Sr₂CaO₃ [P3̄m1], -0.5% (0001) biaxial strain; HLE17; calculated energy gap 4.34 eV
Ba₂GaSbO₆ [Fm3̄m]; PET-OMAD-S (machine-learned potential) (remark: without LO-TO splitting); highest optical phonon frequency at Γ 692 cm^-1
TaRh₂Zn [P4/mmm]; PET-MAD-S 1.6 (machine-learned potential); E_form -0.58 eV per atom
AlAg₂ [I4/mmm]; r²SCAN; volume 16.3 Å³ per atom
In₄AlPAs₄ [R3m], -1% uniaxial deformation along [112̄0]; AK13; calculated energy gap 1.13 eV
BaZnO₂ [Cmcm], under biaxial strain of +2% in the (010) plane, other dimensions fixed; PBEsol; lowest Γ-point phonon frequency excluding acoustic modes (imaginary reported as negative) 65.98 cm^-1; mean high-frequency relative permittivity 4.586; orientationally averaged refractive index in the long-wavelength limit 2.141
Nb₃Au₂ [I4/mmm], +1.2% (001) biaxial strain; LDA; volume 17.3 Å³ per atom; vs observed: unstrained Nb3Au2 (I4/mmm): volume 17.34 Å³/atom (diffraction)
ZrAgGa [C2/m]; PBEsol; lowest Γ-point phonon frequency excluding acoustic modes (imaginary reported as negative) 86.05 cm^-1; λep 0.406; electronic mean free path at T = 300 K 4.483 nm